YLuO3 in R3c (-1.5% uniaxial strain along [11-20]) was studied in DFT (PBEsol), where its volume equals 13.8 A^3/atom.
Cu2InGaO4 in P-3m1 was studied in BLYP, where its volume equals 13.5 A^3/atom.
VMoZn6 in P4/mmm was studied in vdW-DF, where its volume equals 14.7 A^3/atom.
NaLiSe2 in P63/mmc was studied in r2SCAN meta-GGA, where its volume equals 22.3 A^3/atom.
Ir2Pt2GeSi3 in Pm (+1% biaxial strain in the (001) plane) was studied in DFT (PBE), where its volume equals 15.5 A^3/atom.
MgZn3O4 in Cm (-3% biaxial strain in the (100) plane) was studied in PET-OMAD-S (machine-learned potential), where its volume equals 11.5 A^3/atom.
Cd2TeSe in P-4m2 (-4.5% biaxial strain in the (001) plane) was studied in PW91, where its volume equals 31.8 A^3/atom.
hexagonal zinc sulphide was studied in PET-OMat-S (machine-learned potential), where its volume equals 20.2 A^3/atom. In experiments on it, the volume is 19.81 Å³/atom (diffraction).
Within PET-OMat-S (machine-learned potential), La3Ti2N3O4 in I-4m2 (at 4 GPa) is found to have a volume of 13.2 A^3/atom.
Ag6AsPS6 in R3 (-1.2% uniaxial strain along [0001]) was studied in PET-OMAD-S (machine-learned potential), where its volume equals 20.2 A^3/atom.
Ta2WCN2 in Pm (+1.2% biaxial strain in the (010) plane) was studied in DFT (PBE), where its volume equals 11.7 A^3/atom.
tantalum diselenide in P6_3/mmc (at 1 GPa) was studied in optB88-vdW, where its volume equals 22.5 A^3/atom. Experiment gives TaSe2 (P63/mmc) at ambient pressure a volume of 21.58 Å³/atom (diffraction).
Within MACE-MPA-0 (machine-learned potential), GaGeSiO6 in P2 (-1.5% biaxial strain in the (010) plane) is found to have a volume of 16.5 A^3/atom.
Within DFT (PBEsol), Pd3CuSn2 in Immm (remark: doubtful: it relaxed to a cell whose proportions differ from the given one's by over 8%) is found to have a volume of 16.7 A^3/atom.
Within r2SCAN+D3(BJ), NbMoSe4 in Cm (+1.5% uniaxial strain along [100]) is found to have a volume of 21.2 A^3/atom.
Within DFT (PBE), diamond (carbon) is found to have a volume of 5.7 A^3/atom. Experimentally, it has a volume of 5.67 Å³/atom (293 K, diffraction).
Ag2BaMgP2O8 in P-3m1 was studied in DFT (PBEsol), where its volume equals 12.4 A^3/atom.
Within PET-OMAD-S (machine-learned potential), hexagonal Mg2Ni in P6_222 (-2.4% biaxial strain in the (10-10) plane) is found to have a volume of 16.1 A^3/atom. As measured, unstrained Mg2Ni (P6222) has a volume of 17.25 Å³/atom (diffraction).
Within PET-OMAD-S (machine-learned potential), Li2AuPtCd4 in R3m is found to have a volume of 17.2 A^3/atom.
BaPd2PSb in P4mm (+2% biaxial strain in the (001) plane) was studied in DFT (PBE), where its volume equals 24.3 A^3/atom.
Within DFT (PBE), SnWS4 in Imma is found to have a volume of 23.8 A^3/atom.
Within DFT (PBE), CaMg in R-3m (C2/m order) is found to have a volume of 33.0 A^3/atom.
Within EAM (force field), C16 Zr2Ni in I4/mcm (+1% biaxial strain in the (001) plane) is found to have a volume of 17.9 A^3/atom. Experimentally, unstrained Zr2Ni (I4/mcm) has a volume of 18.47 Å³/atom (diffraction).
Ba2SrTi3O9 in Cm was studied in PBE+U (remark: doubtful), where its volume equals 12.9 A^3/atom.
Within SevenNet-l3i5 (machine-learned potential), Ca2TiMnO6 in Fm-3m (remark: not the ground state) is found to have a volume of 11.3 A^3/atom.
Tl6TeO6 in R-3 was studied in DFT (PBE), where its volume equals 23.5 A^3/atom.
Within EAM (force field), CoNi2Cu2 in R-3m is found to have a volume of 11.3 A^3/atom.
tetragonal dimolybdenum nitride was studied in CHGNet 0.3.0 (machine-learned potential), where its volume equals 12.2 A^3/atom. In the lab, Mo2N (I41/amd) shows a volume of 11.76 Å³/atom (diffraction).
RuPdNiSi6 in P3m1 was studied in r2SCAN+rVV10, where its volume equals 14.5 A^3/atom.
Within PBE+D3(BJ), HfSSe in C2/m is found to have a volume of 23.0 A^3/atom.
Within DFT (PBEsol), calcio-olivine (C2S) is found to have a volume of 13.6 A^3/atom. When Ca2SiO4 (Pnma) is measured, the volume is 13.72 Å³/atom (diffraction).
Within MACE-MPA-0 (machine-learned potential), PdNiSi2 in Pm is found to have a volume of 13.4 A^3/atom.